- tetragonal LiHgAsO4 (space group I-4): r²SCAN energy of formation -1.34 eV per atom
- trigonal sodium lithium mercury sulfide (NaLiHgS2) (space group P3m1): a fit to the RPA's screening (on r²SCAN's bands) inverse range of the screening 1.19 Å⁻¹
- TlZnF3 (space group Pm-3m): r²SCAN+rVV10 bulk modulus 92 GPa, shear modulus 37 GPa, Young's modulus 97 GPa
- tetragonal FeSb2O4 (space group P42/mbc): r²SCAN+U net moment 0.00 μB per atom
- monoclinic intermetallic SmTl9 (space group C2/m): r²SCAN density 11.27 g/cm³, states at Fermi level 0.577 per eV per atom
- rhombohedral lutetium iron oxide (LuFe2O4) (space group R-3m): r²SCAN+U net moment 0.00 μB per atom [experiment: saturation moment per atom 0.4143 μB (charge-ordered layered rhombohedral-derived, magnetisation)]
- Au3Zn (space group I4/mmm): r²SCAN net moment 0.00 μB per atom
- Na2CoFe2O5 (space group P21): r²SCAN volume 13.0 Å³ per atom